DFT results

Within Boltzmann equation in r²SCAN, Mg3MnTe4 [Pmm2] (temperature: 300) (remark: without scattering by spins) is found to have a r2SCAN direction-averaged lattice thermal conductivity κL at 300 K of 12.7 W/m-K, a lattice contribution to the thermal conductivity along the least conducting axis at 300 K, calculated by solving the BTE with the r²SCAN functional of 12.26 W/m-K and a max/min LTC anisotropy at 300 K (DFT-r2SCAN + BTE) of 1.06. KBe2BO3F2 [R32] was studied in HSE06, where its calculated Eg^dir equals 8.39 eV. In experiments on it, the optical gap is 9.7 eV (7 K, lowest). Within HSE06, SnV2O6 [P42/mnm] is found to have a calculated Eg^dir of 2.62 eV and a calculated band gap with SOC of 2.40 eV. Within r²SCAN, BeHg3S4 [I-42m] is found to have an E_f of -0.4 eV per atom.